First-principles data

Q: What does HSE06@PBE give for HfSiC2 (P3m1, no. 156) (uniaxial [1-100] strain of +3%, laterally clamped)?
A: The calculated band gap is 2.13 eV.

Task: estimate the GW (G0W0 from LDA) result for antifluorite rubidium sulfide.
Answer: calculated band gap 3.54 eV

Task: estimate the DFT (LDA) result for dicalcium nitride (R-3m, no. 166) (at p = 3 GPa).
Answer: calculated band gap 0.00 eV

Q: What does DFT-PBEsol give for wurtzite zinc telluride (P63mc, no. 186) (at p = 3 GPa)?
A: The calculated band gap is 1.52 eV.
Experimentally, ZnTe (P63mc) has a band gap of 2.3 eV (nanostructure, micro-photoluminescence of single nanowires at room temperature).

Q: What does DFT-PBE give for aluminum (-1% axial strain in the [110] direction)?
A: The calculated band gap is 0.00 eV.
As measured, unstrained Al (Fm-3m) has a band gap of 0 eV (a metal, no gap).

Task: estimate the HSE06@PBE result for CaSnN2 (R-3m, no. 166).
Answer: calculated band gap 1.15 eV

Q: What does DFT-PBEsol give for Ga3P2Sb (I-4m2, no. 119) (cell parameters taken from Ga3As2Sb) (remark: doubtful: the gap is so narrow that the bands may be crossed or inverted)?
A: The calculated band gap is 0.08 eV.
Experimentally, Ga3P2Sb (alloy, F-43m) has a band gap of 1.7 eV (film, spectroscopic ellipsometry).

Task: estimate the GW (G0W0 from PBE) result for zinc-blende aluminum phosphide (ε_biax = -1% in the (001) plane).
Answer: calculated band gap 2.26 eV
Experiment gives unstrained AlP (F-43m) a band gap of 2.52 eV.

Q: What does BLYP give for ScAlN2 (R3m, no. 160)?
A: The calculated band gap is 3.19 eV.

Task: estimate the HSE06@PBE result for cubic spinel zinc silicate.
Answer: calculated band gap 4.54 eV
Experimentally, Zn2SiO4 (willemite, R-3) has a band gap of 5.4 eV.

Q: What does DFT-PBEsol give for CoCu2Al (P4/mmm)?
A: The calculated band gap is 0.00 eV.

Q: What does rSCAN give for AuI (F-43m)?
A: The calculated band gap is 0.00 eV.

Q: What does PBE0@PBE give for BaSe (Fm-3m) (on the lattice of BaS)?
A: The calculated band gap is 3.18 eV.
In experiments on unstrained BaSe (Fm-3m), the band gap is 3.58 eV.

Task: estimate the DFT-PBE result for B2NP (P-4m2, no. 115) (+3% axial strain in the [001] direction).
Answer: calculated band gap 0.59 eV

Q: What does DFT-PBEsol give for CsNa3I4 (Pm-3m, no. 221)?
A: The calculated band gap is 2.90 eV.

Task: estimate the HSE06@PBE result for Sr2ZnP2 (I4/mmm).
Answer: calculated band gap 1.21 eV